We ran r²SCAN+rVV10 on GdSnI8O23Cl (#1) (remark: the magnetic order is undecided) and found that its largest atomic moment is 6.84 μB, its magnetisation is 0.15 T and its lead of parallel spins over the best other order is 0.0 meV per magnetic atom.
When Sr6ZnFe2WO14 (#5) is calculated with r²SCAN+U (remark: the magnetic order is undecided), the largest atomic moment is 3.70 μB, the magnetisation is 0.30 T and the lead of parallel spins over the best other order is 0.0 meV per magnetic atom.
When TaMnGa6 (#123) is calculated with r2SCAN, the largest atomic moment is 3.37 μB, the magnetisation is 0.00 T, the size of the spin polarisation at Fermi level is 0.00 % and the lead of parallel spins over the best other order is -56 meV per magnetic atom.
When Sc2Co3Ge (#194) is calculated with r2SCAN, the largest atomic moment is 1.64 μB, the magnetisation is 0.48 T, the size of the spin polarisation at Fermi level is 2 % and the lead of parallel spins over the best other order is 5 meV per magnetic atom.
When trirutile iron tellurate is calculated with r2SCAN, the largest atomic moment is 3.90 μB, the magnetisation is 0.00 T and the lead of parallel spins over the best other order is -128 meV per magnetic atom. In experiments on it, the ordered moment is 4.19 μB (powder, for Fe, 4.2 K, neutron diffraction).
When NiZr8As4Te8 (#166) is calculated with r2SCAN (remark: the magnetic order is undecided), the largest atomic moment is 0.95 μB, the magnetisation is 0.00 T, the size of the spin polarisation at Fermi level is 0.00 % and the lead of parallel spins over the best other order is -2 meV per magnetic atom.
When BiTi2O4 (C2/m) is calculated with r2SCAN, the largest atomic moment is 0.20 μB, the magnetisation is 0.01 T, the size of the spin polarisation at Fermi level is 43 % and the lead of parallel spins over the best other order is -13 meV per magnetic atom.
When LiVO2 (#12) is calculated with r²SCAN+U, the largest atomic moment is 1.48 μB, the magnetisation is 0.00 T and the lead of parallel spins over the best other order is -57 meV per magnetic atom.
We ran r2SCAN on MnPd2Cd (P2/m) and found that its largest atomic moment is 4.17 μB, its magnetisation is 0.00 T, its size of the spin polarisation at Fermi level is 0.00 % and its lead of parallel spins over the best other order is -111 meV per magnetic atom.
When chalcopyrite copper iron sulfide is calculated with r2SCAN, the largest atomic moment is 3.36 μB, the magnetisation is 0.00 T and the lead of parallel spins over the best other order is -392 meV per magnetic atom. In the lab, it shows an ordered moment of 3.85 μB (chalcopyrite, tetragonal, for Fe, powder neutron diffraction).
When Th3NpO8 (#217) is calculated with r2SCAN (remark: the magnetic order is undecided), the largest atomic moment is 2.69 μB, the magnetisation is 0.20 T and the lead of parallel spins over the best other order is 0.0 meV per magnetic atom.
We ran r2SCAN on Mn2Fe2GeAs (#51) and found that its largest atomic moment is 3.77 μB, its magnetisation is 0.71 T, its size of the spin polarisation at Fermi level is 19 % and its lead of parallel spins over the best other order is -77 meV per magnetic atom.
When Ba3Mo2O8 (C2) is calculated with r²SCAN+U, the largest atomic moment is 0.42 μB, the magnetisation is 0.00 T and the lead of parallel spins over the best other order is -1 meV per magnetic atom.
We ran r2SCAN on NbV7S14 (P-3) (remark: the magnetic order is undecided) and found that its largest atomic moment is 1.38 μB, its magnetisation is 0.32 T, its size of the spin polarisation at Fermi level is 78 % and its lead of parallel spins over the best other order is 0.0 meV per magnetic atom.
We ran r²SCAN+rVV10 on NaAgNi2V2O8 (#2) and found that its largest atomic moment is 1.58 μB, its magnetisation is 0.00 T and its lead of parallel spins over the best other order is -49 meV per magnetic atom.
We ran r2SCAN on CeAl31N32 (P-43m) (remark: the magnetic order is undecided) and found that its largest atomic moment is 0.74 μB, its magnetisation is 0.02 T and its lead of parallel spins over the best other order is 0.0 meV per magnetic atom.